Simulation summary

According to PET-OMat-S (machine-learned potential), B3 BeS (under biaxial strain of +2% in the (110) plane) has a mean atomic volume of 15.0 Å³/atom.
According to SevenNet-0 (machine-learned potential), tetragonal Al2KNaSi2 (P4mm) (remark: without LO-TO splitting) has a highest-frequency Γ mode without LO–TO splitting of 306 cm^-1.
According to r2SCAN+D3(BJ)-ATM, tetragonal Ga2MgN4Sn (I-42m) has a mean atomic volume of 12.5 Å³/atom.
At the DFT-r2SCAN level, monoclinic AsIn3PSb (Cm) shows a mean atomic volume of 29.7 Å³/atom.
At the DFT-r2SCAN level, monoclinic Al2CaF2O8Si2Sr (C2) (-2.25% (010) biaxial strain, out-of-plane dimension fixed) shows a static dielectric constant of 8.7.
At the DFT-PBEsol level, orthorhombic Hf2N2Te (Immm) (remark: without LO-TO splitting) shows a highest-frequency Γ mode without LO–TO splitting of 658 cm^-1.
As measured, SbSc (Fm-3m) at ambient pressure has a volume of 25.05 Å³/atom (diffraction). According to N12, hexagonal SbSc (P6_3/mmc) (external pressure of 1 GPa) has a mean atomic volume of 24.0 Å³/atom.
At the DFT-HSE06 level, MnIr2Al3 (P4/mmm) (remark: doubtful: it relaxed to a cell whose proportions differ from the given one's by over 8%) shows a shear sound speed (polycrystalline) of 3.053 km/s and a θD from the mean sound velocity of 418.8 K.
At the AM05 level, La4Ag3Zn (P4/mmm) (at 8 GPa) shows a mean atomic volume of 23.3 Å³/atom.
According to DFT-PBEsol, triclinic AlAsGaIn2Sb3 (P1) (under biaxial strain of -1% in the (001) plane) has an E(ε) − E(0) of 1.406 meV/atom and a mean in-plane stress (negative in compression) of -0.764 GPa.
According to SevenNet-l3i5+D3(BJ) (machine-learned potential), monoclinic As2BaGeO8 (C2/m) (under biaxial strain of +1% in the (001) plane) has a mean atomic volume of 14.4 Å³/atom.
According to DFT-HSE06, hexagonal As2Ba2CuLi (P-6m2) has a calculated electronic band gap of 1.07 eV.
According to r2SCAN+SOC, tetragonal Hg2Se2TeZn (I-4m2) has a mean atomic volume of 28.7 Å³/atom.
According to PET-OMAD-S (machine-learned potential), orthorhombic Al6CoIr2Ti3 (Cmmm) (external pressure of 10 GPa) has a mean atomic volume of 13.5 Å³/atom.
At the r2SCAN+rVV10 level, cubic LiPd2Sn (Fm-3m) shows an E_f of -0.65 eV per atom.
According to DFT-PBEsol, orthorhombic Au2MgTa (Pmmm) (at the lattice parameters of MgTaIr2) has an average nearest-neighbor distance of 2.715 Å and a mean distance d_avg of the 12 nearest atoms from the Au site of 2.808 Å.